Computed values

According to RPBE, GeLa2Ni2 [Immm, no. 71] (compare: mixture) has a volume calculated with the RPBE functional of 21.18 A^3/atom and a formation energy computed using the RPBE functional of -0.533 eV atom⁻¹.

At the DFT-r2SCAN level, Y2Nb2C3 [R-3m] shows a net spin moment of 0.0 μB per atom.

According to DFT-r2SCAN, Co3CuN [Pm-3m] has a net spin moment of 1.0 μB per atom.

At the DFT-r2SCAN level, Ga9Gd3Ni2 [Immm, no. 71] shows a mean energy for a set of vacant lattice sites of 0.78 eV.

At the DFT-HSE06 level, O9Sb2Si3 [P6_3/m, no. 176] shows a net spin moment of 0.0 μB per atom.

At the DFT-r2SCAN level, AsTe26Zr27 [P-6m2, no. 187] shows a ΔH_f of -1.0 eV atom⁻¹.

At the DFT-r2SCAN level, the (151) surface plane of B6Cr5 [Cmmm, no. 65] shows a surface energy σ of 2.8 J/m2.

At the DFT-PBEsol level, Mg3Ti9O20 [Cm] shows a volume per atom of 11 A^3/atom.

According to DFT-r2SCAN, the (10-10) surface of Ti2IrGa3 [P63/mmc] (remark: on (10−10), next to Ti) has a DFT-r2SCAN reaction barrier for H2 dissociation from the adsorbed molecular precursor of 0.09 eV, a r²SCAN transition state energy for dissociative chemisorption of H2 of -0.28 eV and a final-state energy for H2 dissociation onto adjacent sites (r2SCAN) of -0.65 eV.

At the r2SCAN+rVV10 level, strontium hafnate [Cmcm, no. 63] shows a net spin moment of 0.0 μB per atom.

At the DFT-r2SCAN level, ErCo3Ni2 [P6/mmm] (remark: 4f moments left out) shows a maximum magnetic moment on an individual atom of 1.86 μ_B, a magnetisation μ_0M of 0.84 T, an absolute spin polarisation at the Fermi level of 70 % and a lowest energy among non-FM spin configurations, referenced to FM of 25 meV per magnetic atom.

At the r2SCAN+rVV10 level, the (321) surface plane of CdSiTe4Tl2 [I-42m, no. 121] shows a surface energy σ of 0.4 J/m2.

According to DFT-r2SCAN, pyrite-type PtSb2 [Pa-3] has a ΔH_f of -0.5 eV atom⁻¹. In experiments on PtSb2 (Pa-3), the formation enthalpy is -159.6 kJ/mol (powder, high-temperature direct synthesis calorimetry).

According to r2SCAN+rVV10, interstitial N in MgHg2Se2S [Cmc21] has a binding energy E_b of one inserted N atom of -2.64 eV, a ΔV on adding one N atom of 9.3 Å³ and a total magnetic moment of the cell with one extra N atom relative to the pristine cell of 1 μ_B.

According to the study of adsorption in BEEF-vdW (on RPBE's structures), the (0001) surface plane of hexagonal iron germanide [P6/mmm, no. 191] has a σ_BEEF-vdW(ΔE_ads(H)) of 0.07 eV, a σ_BEEF-vdW(ΔE_ads(N)) of 0.26 eV and a σ_BEEF-vdW(ΔE_ads(H) − ΔE_ads(N)) of 0.23 eV.

At the r2SCAN+rVV10, against HSE06's band edges level, an Ag dopant on a Cd site (Ag_Cd) in ordered Cd0.2Zn0.8Te [P3m1, no. 156] shows a defect emission peak energy of 1.12 eV and a classical barrier for nonradiative carrier capture of 1.71 eV.